{"formula": "Pd2BaS4", "sg": "P2_1/m", "xc": "HSE06", "cell length a [Å]": 6.707, "unit cell dimension b [Å]": 6.825, "c lattice constant [Å]": 7.287}
{"formula": "InAg2Y3", "sg": "P4/mmm", "case": "(101) surface, 13.7 Å thick film", "xc": "LDA", "average DOS within approximately ±0.2 eV of the Fermi level [states/eV per atom]": 0.985}
{"formula": "WLi4O5", "sg": "P-1", "xc": "HSEsol", "computed maximum gap around the Fermi energy [eV]": 5.031, "computed occupied-unoccupied gap [eV]": 5.031, "measured": "band gap 4.12 eV (powder, UV-Vis diffuse reflectance)"}
{"formula": "AuPd8Sr3", "sg": "C2/m", "case": "neutral strontium vacancy (VSr) (20-fold site), vs. pure elements, 36 atoms/cell", "xc": "SevenNet-l3i5 (machine-learned potential)", "defect formation energy [eV]": 3.38}
{"formula": "ZnSr2PAs", "sg": "Cmc2_1", "case": "(110) surface, 12.2 Å thick film", "xc": "r2SCAN", "ionisation energy [eV]": 2.73}
{"formula": "NiAl2O4", "sg": "I41/amd", "case": "Na substituting for Ni, 1 in 4", "xc": "PBEsol", "cell length a [Å]": 5.735, "c lattice constant [Å]": 8.128, "avg. dopant–NN distance (4 neighbors) [Å]": 2.060, "relative variation of the volume per atom [%]": 1.765}
{"formula": "In5ZnAs5Sb", "sg": "Fmm2", "case": "two solute atoms far from each other", "xc": "r2SCAN", "cell length a [Å]": 8.678, "unit cell dimension b [Å]": 8.551, "c lattice constant [Å]": 36.69, "closest separation of the Zn atom pair [Å]": 7.225}
{"formula": "Co2IrW", "sg": "Cmcm", "xc": "PBEsol", "net spin moment [Bohr magnetons per atom]": 0.13}
{"formula": "CuNiZrSi2", "sg": "I-4m2", "case": "(100) surface, 7.4 Å thick film", "xc": "HISS+SOC", "computed band-gap energy [eV]": 0.00}
{"formula": "Mo8Ta3", "sg": "C2/m", "case": "hafnium-on-tantalum substitution (HfTa) (site 2 of 2), 1 of 9 replaced", "xc": "r2SCAN", "substitution energy E_sub [eV]": 0.28}
{"formula": "Zn4Sc2MgCa", "sg": "R-3m", "case": "neutral calcium vacancy (VCa), vs. pure elements, 32 atoms/cell", "xc": "HSE06", "remark": "doubtful: it includes the strain energy of another functional's geometry", "defect formation energy [eV]": 0.99}
{"formula": "Hf4CoBi2", "sg": "C2/c", "xc": "SG4", "average DOS within approximately ±0.4 eV of the Fermi level [states/eV per atom]": 0.789}
{"formula": "Cr3C2", "sg": "Cmcm", "case": "(110) surface, 8.0 Å film", "xc": "HSE06", "workfunction [eV]": 4.16}
{"formula": "Al3Rh2Ru", "sg": "P4/mmm", "xc": "HSEsol", "average DOS within approximately ±0.4 eV of the Fermi level [states/eV per atom]": 0.197}
{"formula": "In2PBi", "sg": "I-42d", "case": "(110) surface, 8.9 Å thick film", "xc": "HISS+SOC", "ionisation energy [eV]": 4.89}
{"formula": "Pt3Ag5Ta", "sg": "Imm2", "xc": "EAM (force field)", "Debye temperature (elastic) [K]": 182.4}
{"formula": "CuIr4", "sg": "I4/m", "case": "(101) surface, 6.4 Å thick film", "xc": "HSEsol", "average DOS within approximately ±0.2 eV of the Fermi level [states/eV per atom]": 0.670}
{"formula": "ZrHf6CN6", "sg": "R3m", "xc": "HSE06", "average DOS within approximately ±0.4 eV of the Fermi level [states/eV per atom]": 0.232}
{"formula": "Al3PdCa2", "sg": "P6_3/mmc", "case": "(10-10) surface, 14.5 Å thick film", "xc": "HSE06", "remark": "doubtful", "average DOS within approximately ±0.2 eV of the Fermi level [states/eV per atom]": 0.293}
{"formula": "ordered Hf0.25Zr0.75S2", "sg": "P2/m", "xc": "HSE03", "computed minimum vertical band gap [eV]": 1.654, "reciprocal of the direction-averaged inverse hole effective mass [m_e]": 0.767}
{"formula": "VWTa2S8", "sg": "Pmm2", "case": "tellurium-on-sulfur substitution (Te_S) (next to 1 Ta and 2 V), 1 of 16 replaced", "xc": "r²SCAN+D3(BJ)", "cell length a [Å]": 3.276, "unit cell dimension b [Å]": 12.46, "c lattice constant [Å]": 5.674, "avg. dopant–NN distance (3 neighbors) [Å]": 2.722, "relative variation of the volume per atom [%]": 2.979}
{"formula": "Co17Y2", "sg": "R-3m", "case": "ruthenium-on-cobalt substitution (RuCo) (14-fold site), 1 of 34 replaced", "xc": "r2SCAN", "average DOS within approximately ±0.4 eV of the Fermi level [states/eV per atom]": 0.913, "degree of spin polarisation around EF [%]": -66.81, "net spin magnetic moment per cell [μ_B]": 57.02, "largest local magnetic moment (spin contribution) [μ_B]": 1.959}
{"formula": "Al3RhSc3Si2", "sg": "P-62m", "case": "(10-10) surface, 5.7 Å thick film", "xc": "PBEsol", "surface energy per unit area [J/m^2]": 1.70}
{"formula": "Pb6Pd2SrBa", "sg": "Amm2", "xc": "rMS-RPBEl", "average DOS within approximately ±0.4 eV of the Fermi level [states/eV per atom]": 0.382}
{"formula": "Hg2MgTe3", "sg": "P3m1", "case": "bismuth-on-tellurium substitution (BiTe) (site 3 of 6), 1 of 18 replaced", "xc": "r2SCAN", "cell length a [Å]": 4.627, "c lattice constant [Å]": 22.66, "avg. dopant–NN distance (4 neighbors) [Å]": 2.836, "relative variation of the volume per atom [%]": 0.349}
{"formula": "CmAs", "case": "(001) film, approx. 12 Å thick, with Sn on the outermost Cm sites", "xc": "TM", "net spin moment [Bohr magnetons per atom]": 1.73}
{"formula": "Rh2Co4Pt", "sg": "R3m", "xc": "PET-OMat-S (machine-learned potential)", "frequency of the lowest Γ-point optical mode (negative values denote imaginary frequencies) [1/cm]": 51.31}
{"formula": "Ca2YAg", "sg": "P4mm", "xc": "MGGAC", "average DOS within approximately ±0.2 eV of the Fermi level [states/eV per atom]": 0.935, "⟨vF⟩ [10⁵ m/s]": 3.110}
{"formula": "GaTi4N2", "sg": "Cmcm", "case": "aluminum-on-gallium substitution (AlGa), 1 of 6 replaced", "xc": "PBEsol", "substitution energy E_sub [eV]": 0.65}
{"formula": "AlAuCa", "sg": "Pnma", "case": "neutral native gold interstitial (Au_i), vs. pure elements, 24 atoms/cell", "xc": "HSE06", "remark": "doubtful: it includes the strain energy of another functional's geometry", "defect formation energy [eV]": 1.41}
{"formula": "MgNiO3", "sg": "Pnma", "case": "(001) surface, 7.3 Å film", "xc": "PBEsol", "average DOS within approximately ±0.2 eV of the Fermi level [states/eV per atom]": 0.586}
{"formula": "AsS2", "sg": "C2", "xc": "HSE06+D3", "cell length a [Å]": 14.15, "unit cell dimension b [Å]": 4.246, "c lattice constant [Å]": 11.76, "calculated density [g/cm^3]": 3.085, "mean nearest-neighbor separation [Å]": 2.173, "β angle of the conventional unit cell [deg]": 122.1}